Calculated properties

PtZr<sub>32</sub>Te<sub>31</sub> in Cm (no spin) was studied in DFT-r2SCAN, where its V/N equals 25 Å3/atom.

Within r2SCAN+rVV10, NbNiOs in P63/mmc is found to have a V/N of 14 Å3/atom.

BaRhF<sub>5</sub> in C2/c was studied in DFT-r2SCAN, where its V/N equals 18 Å3/atom.

Pt3Bi4Te2 in P3 was studied in r2SCAN+rVV10, where its V/N equals 25 Å3/atom.

Within DFT-PBEsol, CuCdVO<sub>4</sub> in Cmcm is found to have a V/N of 12 Å3/atom. When CuCdVO4 (Cmcm) is measured, the volume is 12.72 Å³/atom (diffraction).

Hg<sub>15</sub>Cd<sub>16</sub>MoO<sub>16</sub>Se<sub>16</sub> in P1 was studied in DFT-r2SCAN, where its V/N equals 21 Å3/atom.

Within HSEsol, In7AlAs8S32 in I-4 is found to have a V/N of 25 Å3/atom.

SbBO3 in C2/c was studied in r2SCAN+rVV10, where its V/N equals 14 Å3/atom.

ScTi<sub>2</sub>PtN in Cmcm was studied in DFT-r2SCAN, where its V/N equals 15 Å3/atom.

Within HSEsol, BaCu<sub>2</sub>Te<sub>2</sub> in Pnma is found to have a V/N of 25 Å3/atom.

Zr24W7N48Se in Cm was studied in DFT-r2SCAN, where its V/N equals 12 Å3/atom.

Within DFT-r2SCAN, Li<sub>3</sub>Be<sub>2</sub>PbAs in P-4m2 (no spin) is found to have a V/N of 15 Å3/atom.

Ba<sub>16</sub>Zr<sub>12</sub>Ti<sub>3</sub>GeO<sub>48</sub> in Fm-3m was studied in r2SCANh, where its V/N equals 14 Å3/atom.

Within DFT-r2SCAN, Zr<sub>6</sub>Ti<sub>4</sub>Al<sub>3</sub>Sb<sub>3</sub> in P-62m is found to have a V/N of 20 Å3/atom.

Ho<sub>5</sub>Si<sub>3</sub>C in P6<sub>3</sub>/mcm was studied in DFT-r2SCAN, where its V/N equals 22 Å3/atom.

CaSc<sub>2</sub>Te<sub>4</sub> in C2/m was studied in r2SCAN+rVV10, where its V/N equals 32 Å3/atom.

zeta-phase Ta<sub>4</sub>C<sub>3</sub> was studied in DFT-r2SCAN, where its V/N equals 12 Å3/atom.

TmBi<sub>2</sub>O<sub>4</sub>I in P4/mmm was studied in DFT-r2SCAN, where its V/N equals 18 Å3/atom. Experimentally, it has a volume of 18.01 Å³/atom (diffraction).

Sc<sub>2</sub>Cu<sub>2</sub>Si<sub>3</sub> in Cmcm was studied in DFT-r2SCAN, where its V/N equals 15 Å3/atom.

Within r2SCAN+rVV10, Sb2Te3 in P-3m1 is found to have a V/N of 33 Å3/atom. Experimentally, Sb2Te3 (R-3m) has a volume of 31.97 Å³/atom (302 K, diffraction).

YFe<sub>4</sub>Ge<sub>2</sub> in Pnnm was studied in DFT-r2SCAN, where its V/N equals 15 Å3/atom.

Within r2SCAN+U+rVV10, rutile MoO<sub>2</sub> is found to have a V/N of 11 Å3/atom. In experiments on MoO2 (P42/mnm), the volume is 11.02 Å³/atom (diffraction).

Within DFT-r2SCAN, Mg<sub>16</sub>TaNb<sub>31</sub>O<sub>96</sub> in P1 is found to have a V/N of 11 Å3/atom.

Within DFT-r2SCAN, Co3Ge2 in R-3m is found to have a V/N of 13 Å3/atom.

Within DFT-r2SCAN, MnFe<sub>14</sub>Ga in Cmmm is found to have a V/N of 12 Å3/atom.

MgIrO<sub>4</sub> in P2/c was studied in DFT-HSE06, where its V/N equals 11 Å3/atom.

Within DFT-r2SCAN, Cs<sub>2</sub>ZnOs(CN)<sub>6</sub> in Fm-3m is found to have a V/N of 19 Å3/atom.

Within DFT-PBEsol, TbRh3Sn2 in P-3m1 is found to have a V/N of 18 Å3/atom.

Within r2SCAN+rVV10, CsYHgTe<sub>3</sub> in Cmcm is found to have a V/N of 37 Å3/atom.

Within DFT-r2SCAN, L21 MgNi<sub>2</sub>Sn is found to have a V/N of 14 Å3/atom. When MgNi2Sn (Fm-3m) is measured, the volume is 14.17 Å³/atom (diffraction).

Within DFT-r2SCAN, LaPd<sub>2</sub>Pt<sub>3</sub>Si<sub>3</sub> in Cmcm (no spin) is found to have a V/N of 17 Å3/atom.

Mg<sub>8</sub>MnIn<sub>7</sub>F<sub>40</sub> in C2 was studied in DFT-r2SCAN, where its V/N equals 13 Å3/atom.